DFT results

crystal & space group & system & method & remark & calculated electronic band gap [eV] & observed \\
\hline
orthorhombic Cd2Gd2NiPtGe4 & C222, no. 21 & - & HSE & - & 0.0 & - \\
cubic Cs2LiAlCl6 & Fm-3m, no. 225 & (111) in-plane biaxial strain of +1.5% & HSE & - & 5.3 & - \\
orthorhombic CaY2O4 & Cmcm, no. 63 & - & vdW-DF-cx & - & 3.1 & - \\
3R-niobium(IV) selenide & R3m, no. 160 & (0001) in-plane biaxial strain of -0.5% & GFN1-xTB (tight binding) & doubtful: it relaxed to a cell whose proportions differ from the given one's by over 8% & 0.0 & unstrained NbSe2 (P63/mmc): band gap = 0 eV (a metal, no gap) \\
orthorhombic Cs4AuBr3 & Cmmm, no. 65 & - & DD-PBE0+SOC & - & 5.2 & - \\
orthorhombic RhGaS & Pmn2_1, no. 31 & uniaxial strain ∥ [010]: -2% & rMS-RPBEl & - & 0.3 & - \\
orthorhombic ordered Sr0.5Ca1.5As & Immm, no. 71 & - & HSE & - & 0.0 & - \\
tetragonal ordered Nb0.5Ta0.5WMo2 & P4/mmm, no. 123 & - & GGA-PBEsol & - & 0.0 & - \\
Ti3InZn2 & P4/mmm & - & r²SCAN & - & 0.0 & - \\
trigonal ordered Na0.5Li0.5TaS2 & P-3m1, no. 164 & ε_biax = -1.5% in the (0001) plane, all other strains zero & DD-PBE0 & - & 1.1 & - \\
tetragonal AgPd & P4/nmm, no. 129 & 2/2 SL & HSE & - & 0.0 & - \\
tetragonal Au2CdI4 & I-42m, no. 121 & - & r2SCAN+rVV10 & - & 1.2 & - \\
rhombohedral Sr2CuAl & R3m, no. 160 & using the Sr2PtAl cell parameters & r2SCAN+rVV10 & - & 0.0 & - \\
RbScO2 & P4/nmm & - & r2SCAN-L & - & 3.8 & - \\
tetragonal Ta2W3IrAl2 & P4mm, no. 99 & - & BLYP & - & 0.0 & - \\
monoclinic Sr6STeSe4 & C2/m, no. 12 & - & GGA-PBEsol & - & 1.9 & - \\
tetragonal TaNi2Si2 & I4/mmm, no. 139 & - & TPSS & - & 0.0 & - \\
tetragonal CdYSn2 & P4/mmm, no. 123 & - & HSE & - & 0.0 & - \\
monoclinic ordered LaGaTe0.5Se1.5 & Pm, no. 6 & - & GGA-PBEsol & - & 0.3 & - \\
15R-zinc monosulfide & R3m, no. 160 & uniaxial strain ∥ [11-20]: +1.2% & PBEsol+U & - & 2.5 & unstrained ZnS (β, zincblende, F-43m): band gap = 3.84 eV \\
tetragonal Hf2ZnGa & P4/mmm, no. 123 & - & r²SCAN & - & 0.0 & - \\
trigonal Ba2SrHf3O9 & P-3m1, no. 164 & - & HSE & - & 5.3 & - \\
TaNbCo4Al6 & I4/mmm & - & BEEF-vdW & - & 0.0 & - \\
Ti4CN2 & I4/mmm & - & PBEsol+DMFT & - & 0.0 & - \\
orthorhombic ordered RbLiZn0.5Cd0.5Se2 & C222, no. 21 & - & PBEsol+D3(BJ) & - & 1.8 & - \\
rock salt tin antimonide & Fm-3m, no. 225 & - & r²SCAN & - & 0.0 & SnSb (phase not stated): band gap = 0 eV (a metal, no gap) \\
orthorhombic ordered In0.4Ga0.4Al0.2Sb & Imm2, no. 44 & - & HSE & - & 0.7 & - \\
CaMg3Se4 & Cm & - & HSEsol & - & 3.4 & - \\
orthorhombic lanthanum iron oxide & Imma, no. 74 & - & DFT-LDA & - & 0.0 & - \\
tetragonal cadmium germanium nitride & I-42d, no. 122 & (001) in-plane biaxial strain of +1.6% & r²SCAN & - & 1.1 & - \\
monoclinic Si2GeGa & Cm, no. 8 & - & HSE & - & 0.0 & - \\
trigonal TaWMo2C4 & P3m1, no. 156 & - & BLYP & - & 0.0 & - \\